Calculated properties

HSE06, on the structure from r2SCAN+U predicts that Mn2PdO6 (Pbcn) has an electronic contribution to the relative permittivity at the HSE06 level of 9.31.

r²SCAN predicts that Ta5Ba2O9 (P4/mmm) has a compression modulus of 208 GPa.

full matrix elements in PBEsol, on HSE06's bands predicts that BeGeN2 (Pmc2_1) (carriers: holes) has a mobility of holes computed using the full matrix elements of 140 cm²/Vs.

r²SCAN predicts that the (30-1) facet of RhRuZrY4N (C2) has a surface energy of 1.35 J/m^2.

r²SCAN gives Ti3HfN5 (C2/m) a volume of 10.2 Å^3/atom.

PBEsol predicts that Zn4PdNi3 (I4/mmm) has an electrical resistivity at 300 K of 4.1 μΩ cm.

Slack's formula on r2SCAN+rVV10's elastic constants predicts that Be4CdTe5 (P-4m2) has a κL (Slack, 300 K) of 3.0 W/m-K.

HSE06 predicts that Rh2Al4O9 (P6_3/mmc) has a volume of 9.5 Å^3/atom.

r2SCAN, for the best-conducting or the mean polarisation gives Sn5Ba9Br16 (R-3m) (wavelength: 555, thickness: 200) (remark: above a zero of ε1 at 2.46 eV that is too damped to count) an energy ħω_pl of the lowest plasma resonance (highest-conductivity or mean polarisation) of 18.53 eV.

an optimally tuned hybrid (PBE-based) predicts that Zn3Si2O7 (P2_1) has a tuned short-range exact-exchange mixing parameter of 33.5 % and a spread of the Wannier function used for tuning of 0.82 Å².

r2SCAN+rVV10 predicts that In7As5S3 (R3m) (temperature: 300, grain: 50) has a r2SCAN BTE lattice thermal conductivity along c at 300 K of 8.44 W/m-K and a fraction of lattice thermal conductivity κL retained in 50 nm grains at 300 K in r2SCAN with van der Waals interactions of 31 %.

AMSET without the carriers' screening of phonons (r2SCAN's bands fitted to HSE06's, with spin-orbit coupling) gives SrPt4As6 (R-3) (temperature: 600, bands: hse06, carriers: electrons, doping: 19) a Seebeck coefficient calculated with AMSET at 600 K and an electron concentration of 10¹⁹ cm⁻³ of -392 μV/K, an AMSET power factor at 600 K and optimal electron doping of 69.4 μW/(cm K²), a peak n-type thermoelectric power factor S²σ at 600 K along the most favorable axis, from AMSET of 69.7 μW/(cm K²), a ratio of the maximum n-type power factor along the best axis to the worst-axis power factor at the same carrier concentration (AMSET, 600 K) of 1.0 and a zT_max (n-type, 600 K, assumed κ_lat) of 1.97.

r²SCAN gives Co4Mn2NbTi (P4/mmm) a shear modulus μ of 93 GPa and a modulus of elasticity of 238 GPa.

r²SCAN predicts that Ca12Se3F20 (C2/m) has a shear modulus μ of 32 GPa and a modulus of elasticity of 84 GPa.

r²SCAN predicts that osmium trioxide (Pm-3m) has a compression modulus of 257 GPa.

TASK predicts that Sn4Ba2Te5S (P-3m1) has a calculated band gap of 1.00 eV.

a fit to the RPA's screening (on r2SCAN's bands) predicts that Cu3AlGeS5 (P1) has a range-separation parameter μ of 1.27 Å⁻¹.

Measurements on Mg3As2 (phase not stated) find a density of 3.148 g/cm³ (298 K, cubic). r2SCAN+rVV10 predicts that Mg3As2 (I41/acd) has a crystal density of 3.15 g/cm^3, an E_hull (compound itself excluded from the hull) of 16 meV atom⁻¹ and a cohesive energy of 3.08 eV per atom.

r2SCAN+U predicts that AlMnAsO6 (P312) has a shear modulus μ of 139 GPa and a modulus of elasticity of 347 GPa.

r2SCAN+rVV10 predicts that InCsGe2I6 (R3) has a crystal density of 4.63 g/cm^3, an E_hull (compound itself excluded from the hull) of 101 meV atom⁻¹ and a cohesive energy of 2.63 eV per atom.

r²SCAN predicts that TaTi6Gd9O28 (P1) has a formation energy per atom of -3.58 eV per atom.

r2SCAN+U predicts that Cs3NiO3 (P-1) has a volume of 24.8 Å^3/atom.

a learned potential, on a structure that the potential relaxed and DFT didn't gives PtZrO4 (Cmmm) a V_MLIP (MLIP-relaxed geometry, not DFT-relaxed) of 11.72 Å^3/atom, a MLFF formation energy E_form of the MLFF-optimised structure without DFT re-optimisation of -2.140 eV per atom and an energy relative to competing phases from a machine-learning potential, on a geometry optimized with the potential but not with DFT of 59 meV atom⁻¹.

r²SCAN gives CuSiTe2 (P3m1) a shear modulus μ of 25 GPa and a modulus of elasticity of 66 GPa.

HSE06 gives CdSiN2 (I-42d) a calculated direct band gap of 3.63 eV.

r2SCAN+D3 predicts that TaHgSr2O6 (P-1) has a shear modulus μ of 46 GPa and a modulus of elasticity of 123 GPa.

PBEsol gives palladosilicide (palladium silicide) a net magnetization of 0.00 μB per atom.

Measurements on AgI (zinc blende, F-43m) find an electronic permittivity of 4.72. r²SCAN gives tetragonal silver iodide a r2SCAN high-frequency relative permittivity of 5.19.

r²SCAN gives ZrTiN2 (R-3m) a crystal density of 6.43 g/cm^3, an E_hull (compound itself excluded from the hull) of 60 meV atom⁻¹, a cohesive energy of 6.88 eV per atom and a DOS at the Fermi level of 0.39 per eV per atom.

Experiment gives Cr2O3 (R-3c) a Young's modulus of 314 GPa (experimental value quoted through Pina et al.). Experiment gives Cr2O3 (eskolaite, R-3c) a shear modulus of 123.2 GPa (single crystal, 298 K, isotropic average). r2SCAN+U predicts that Cr2O3 (Immm) has a shear modulus μ of 114 GPa and a modulus of elasticity of 284 GPa.

HSE06 gives rutile palladium dioxide a formation energy per atom of -0.20 eV per atom.

r2SCAN+U predicts that VNb2O4 (Pnnm) has a formation energy per atom of -2.55 eV per atom.